{"compound": "MoTeSe", "space_group": "P-3m1", "method": "r²SCAN", "electronic part of the relative permittivity at the r²SCAN level": 14.26}
{"compound": "Mg4MnTaN6", "space_group": "Cm", "system": "(001) face", "method": "r²SCAN", "surface energy σ [J m-2]": 1.58}
{"compound": "Fe2Pt", "space_group": "P4/mmm", "method": "r²SCAN", "heat of formation [eV/atom]": -0.21}
{"compound": "LiBN", "space_group": "Immm", "method": "r2SCAN+rVV10", "atomic volume [Å3/atom]": 9.1}
{"compound": "Bi2HgO4", "space_group": "P-1", "system": "ion: O, by: vacancy, directions: 1", "method": "r2SCAN+rVV10 (on a learned potential's structures, which DFT didn't relax again where its forces were small, with any size correction from that potential's own relaxations)", "migration energy for vacancy-mediated O diffusion along the most favorable pathway [eV]": 0.13}
{"compound": "BePtBr6", "space_group": "P-1", "method": "HSE06", "calculated band-gap energy [eV]": 2.08}
{"compound": "Ba2MnO3", "space_group": "Pnma", "measured": "Ba2MnO3 (Cc): volume 17.88 Å³/atom (diffraction)", "method": "r2SCAN+U", "atomic volume [Å3/atom]": 17.6}
{"compound": "InAl4N5", "space_group": "I-4", "measured": "Al0.8In0.2N (alloy, P63mc): band gap 4.24 eV (film, along c, 300 K, spectroscopic ellipsometry), band gap 4.44 eV (film, in the basal plane, 300 K, spectroscopic ellipsometry)", "method": "HSE06", "calculated direct band gap [eV]": 4.16, "calculated Eg (with SOC) [eV]": 4.15, "calculated density [g/cm3]": 4.33, "signed distance to the hull of all other phases (positive above) [meV per atom]": 59}
{"compound": "Zn2(C2H8N2)(HPO3)2", "space_group": "P21/c", "method": "r²SCAN", "total magnetic moment per atom [μB per atom]": 0.00}
{"compound": "Zn6Ti13O32", "space_group": "R3", "method": "r2SCANh", "total magnetic moment per atom [μB per atom]": 0.00}
{"compound": "GaTiTe3Cl", "space_group": "P-3m1", "method": "r2SCAN+D4", "calculated density [g/cm3]": 4.99, "signed distance to the hull of all other phases (positive above) [meV per atom]": 78, "electronic density of states at the Fermi level N(EF) [per eV per atom]": 0.17}
{"compound": "K3Mo4O12", "space_group": "R-3", "method": "r2SCAN+U", "calculated band-gap energy [eV]": 2.76}